Computed values

Calculations on MgAg₂SiS₄ in I4̄ with PBEsol yield a lattice constant a of 5.604 Å, a lattice constant c of 10.72 Å, a density of 3.910 g/cm³ and a mean distance to the nearest neighbour of 2.270 Å.

With PBE, we obtain for Y₃AlO₆ in Cm (remark: doubtful) a hole mass (harmonic mean over directions) of 1.361 m_e.

With PBE, we obtain for NaLaTi₂O₆ in Amm2 a lattice constant a of 7.857 Å, a lattice constant b of 5.512 Å, a lattice constant c of 5.527 Å, a density of 4.907 g/cm³ and a mean distance to the nearest neighbour of 2.054 Å.

Calculations on GaAs in R3̄m (in the unit cell of GaP) with GFN1-xTB (tight binding) (remark: without LO-TO splitting) yield a top optical phonon of 313 cm⁻¹. Experimentally, unstrained GaAs (F-43m) has a highest zone-centre phonon of 269.1 cm⁻¹ (polycrystal, 295 K, micro-Raman).

Calculations on Si₅GeN₈ in Pm ((001) biaxial strain, ε = -1.5%) with GFN1-xTB (tight binding) yield a mean electron mass of 0.83 electron masses.

Calculations on PdNiGe₂ in Pmn2₁ (+2.25% biaxial strain in (001), no Poisson relaxation) with rev-vdW-DF2 yield a density of states within about 0.2 eV of the Fermi level of 0.331 states/eV per atom.

With PBE+D3(BJ), we obtain for Na2AgSn in P63/mmc a density of states within about 0.2 eV of the Fermi level of 0.531 states/eV per atom.

Calculations on MnZnOTe in P3m1 with r2SCAN yield a density of states within about 0.2 eV of the Fermi level of 0.059 states/eV per atom, a spin polarisation near the Fermi level of 53.43 % and a largest spin moment on one atom of 4.530 μB.

With MACE-MPA-0 (machine-learned potential), we obtain for HfTiO₄ in I4̄m2 ((001) biaxial strain, ε = +2.4%) an energy relative to the unstrained cell of 12.28 meV/atom and a mean in-plane stress, positive in tension of 6.197 GPa.

Calculations on Li₈Eu₂Nd₅Si₁₀ in Cmmm with PBE+U yield a volume of 20.3 Å³ per atom.

Calculations on rutile TiO2 in P42/mnm (+2.4% biaxial strain in the (001) plane, other dimensions held) with HSE03 yield a calculated smallest direct gap of 3.085 eV. Measurements on unstrained TiO2 (rutile, P42/mnm) find a smallest direct gap of 3.2 eV.

Calculations on FeCoPtNi₅ in P4/mmm with PET-OMat-S (machine-learned potential) yield a lowest optical phonon at the zone centre (negative if imaginary) of 116.3 cm⁻¹.